Computed values

formula, symmetry, system, theory, result, experiment
Y7Ir2Te2, Imm2, +1.5% biaxial strain in the (010) plane, DFT (LDA), density of states N(E) averaged over approximately EF ± 0.4 eV 0.851 states/eV per atom, -
MnPd2Al4, R-3m, spins alternating (10-11) planes, DFT (PBEsol), density of states N(E) averaged over approximately EF ± 0.4 eV 0.543 states/eV per atom; maximum local spin moment 2.073 Bohr magnetons; E − EFM (FM-initialized reference) 36.65 meV per Mn atom, -
AlB2-type tantalum diboride, P6/mmm, -, DFT (r2SCAN), density of states N(E) averaged over approximately EF ± 0.4 eV 0.324 states/eV per atom; Voigt–Reuss–Hill shear modulus 202.8 GPa; VRH-averaged elastic modulus E 501.2 GPa; C11 622.8 GPa; C12 149.7 GPa; C13 213.2 GPa, "shear modulus = 228 GPa (powder), Young's modulus = 551 GPa (powder)"
D8m pentatungsten trisilicide, -, at 3 GPa, optB86b-vdW, density of states N(E) averaged over approximately EF ± 0.4 eV 0.567 states/eV per atom, -
CaPd5AlGa, Cmcm, -, DFT (LDA), density of states N(E) averaged over approximately EF ± 0.4 eV 0.345 states/eV per atom, -
HfCoSi, Pnma, +1.2% biaxial strain in the (001) plane, DFT (PBEsol), density of states N(E) averaged over approximately EF ± 0.4 eV 0.686 states/eV per atom; total energy per atom referenced to zero strain 3.586 meV atom⁻¹; average in-plane stress (σxx + σyy)/2 (tensile > 0) 3.448 GPa, -
Cu2CdSiS4, Ama2, -, DFT (LDA), density of states N(E) averaged over approximately EF ± 0.4 eV 0.226 states/eV per atom, -
FePd3Ni12, P4/mmm, -, DFT (PBEsol), density of states N(E) averaged over approximately EF ± 0.4 eV 1.326 states/eV per atom; DOS spin polarization near EF -58.95 %; maximum local spin moment 2.805 Bohr magnetons, -
CrPt5P, P4/mmm, spins up-up-down, AM05, density of states N(E) averaged over approximately EF ± 0.4 eV 0.796 states/eV per atom; DOS spin polarization near EF 21.03 %; maximum local spin moment 2.987 Bohr magnetons; ΔE relative to the FM-initialised state 85.58 meV per Cr atom, -
Sc2ZrNiCu2Ga3, Ima2, -, hybrid DFT (HSE06), density of states N(E) averaged over approximately EF ± 0.4 eV 0.340 states/eV per atom, -
Lu8AsP3Sb4, I4/mmm, -, vdW-DF-C09, density of states N(E) averaged over approximately EF ± 0.4 eV 0.134 states/eV per atom, -
Mn4P3, C2/m, at 6 GPa, DFT (r2SCAN), density of states N(E) averaged over approximately EF ± 0.4 eV 0.472 states/eV per atom; DOS spin polarization near EF -19.26 %; maximum local spin moment 3.082 Bohr magnetons, -
Hf4NbWN6, Amm2, -, LAK, density of states N(E) averaged over approximately EF ± 0.4 eV 0.296 states/eV per atom, -
Au8AgSi2, C2/m, -, DFT (PBEsol), density of states N(E) averaged over approximately EF ± 0.4 eV 0.295 states/eV per atom, -
Sr2NiO4, I4/mmm, spins alternating (101) planes, DFT (r2SCAN), density of states N(E) averaged over approximately EF ± 0.4 eV 0.830 states/eV per atom; DOS spin polarization near EF -13.98 %; maximum local spin moment 0.421 Bohr magnetons, -
Ta2TiWCo8, P-4m2, at 4 GPa, DFT (LDA), density of states N(E) averaged over approximately EF ± 0.4 eV 1.563 states/eV per atom; DOS spin polarization near EF -4.92 %; maximum local spin moment 0.189 Bohr magnetons, -
Cu3Nb2S8, P-3m1, -, rVV10, density of states N(E) averaged over approximately EF ± 0.4 eV 0.521 states/eV per atom; DOS spin polarization near EF -0.97 %; maximum local spin moment 0.224 Bohr magnetons, -
NaRuFeP2, F222, I-4m2 order, v2-sregTM, density of states N(E) averaged over approximately EF ± 0.4 eV 0.551 states/eV per atom, -
BaTiRuO6, P312, -, DFT (PBEsol), density of states N(E) averaged over approximately EF ± 0.4 eV 0.403 states/eV per atom; DOS spin polarization near EF 67.54 %; maximum local spin moment 1.285 Bohr magnetons, -
W4ReMo3Sn4, Amm2, -0.75% biaxial strain in the (100) plane, r2SCAN+SOC, density of states N(E) averaged over approximately EF ± 0.4 eV 0.393 states/eV per atom, -
LuCu6Se8, Fm-3m, -, DFT (r2SCAN), density of states N(E) averaged over approximately EF ± 0.4 eV 0.328 states/eV per atom, -
Fe11Si, Cmmm, no spin, DFT (PBEsol), density of states N(E) averaged over approximately EF ± 0.4 eV 1.583 states/eV per atom; energy relative to the ferromagnetically initialized state 80.09 meV per Fe atom, -
CaTaO3, I4/mcm, on the lattice of SrTaO3, DFT (PBEsol), density of states N(E) averaged over approximately EF ± 0.4 eV 0.299 states/eV per atom, -
NbW3Se7Te, P3m1, +1.5% uniaxial strain along [1-100], HSE06+D3(BJ), density of states N(E) averaged over approximately EF ± 0.4 eV 0.211 states/eV per atom; total energy per atom referenced to zero strain 1.291 meV atom⁻¹; uniaxial stress (tension positive) 2.058 GPa, -
W2Sn3S2Se8, P3m1, -, DFT (r2SCAN), density of states N(E) averaged over approximately EF ± 0.4 eV 0.253 states/eV per atom, -
BeCu2SnSe4, Ama2, -, hybrid DFT (HSE06), density of states N(E) averaged over approximately EF ± 0.4 eV 0.165 states/eV per atom, -
SrTi2O4, Cmcm, on the lattice of CaTi2O4, DFT (PBEsol), density of states N(E) averaged over approximately EF ± 0.4 eV 0.378 states/eV per atom, -
Ba2SrY3Ag3In3, Imm2, -, OFR2, density of states N(E) averaged over approximately EF ± 0.4 eV 0.698 states/eV per atom, -
Sc5Hf3C8, R-3m, -, r2SCAN+rVV10, density of states N(E) averaged over approximately EF ± 0.4 eV 0.514 states/eV per atom, -
Rh6PdCu, C2, -, DFT (PBEsol), density of states N(E) averaged over approximately EF ± 0.4 eV 1.353 states/eV per atom; total energy minus that of the C2/m configuration in which 50% of pairs are unlike 0.056 meV atom⁻¹, -
MnFe8Pd2Ni, Pmm2, -, DFT (r2SCAN), density of states N(E) averaged over approximately EF ± 0.4 eV 0.743 states/eV per atom; DOS spin polarization near EF -61.03 %; maximum local spin moment 3.321 Bohr magnetons, -
Fe5PdNi6, Immm, -, TM, density of states N(E) averaged over approximately EF ± 0.4 eV 0.697 states/eV per atom; DOS spin polarization near EF -48.42 %; maximum local spin moment 2.825 Bohr magnetons, -